PBEsol predicts that orthorhombic Pt2RhCoAl4 (space group No. 65) has a V/N of 13.3 Å³/atom.
HSE06 gives rhombohedral KNaSrCaCl6 (space group No. 146) a V/N of 30.2 Å³/atom.
PBEsol predicts that Ni3Sn-type Ni3In (FM state) has a V/N of 12.5 Å³/atom.
r2SCAN gives orthorhombic barium dititanate (space group No. 62) (uniaxial strain ε = -0.8% along [010]) a V/N of 13.8 Å³/atom. As measured, unstrained BaTi2O5 (C2) has a volume of 12.70 Å³/atom (293 K, diffraction).